CaMoO3 [Pnma, No. 62] by DFT (r2SCAN) → lattice parameter along the a axis 5.584 angstrom, b lattice parameter 7.753 angstrom, c 5.421 angstrom; vs experiment: a = 5.582, b = 7.78, c = 5.451 Å (diffraction, on the paper's own axes)
LaAg2Al2 [I4/mmm], (100) surface, 9.0 Å film by HSE12s (remark: doubtful: it includes the strain energy of another functional's geometry) → surface energy 1.21 J/m^2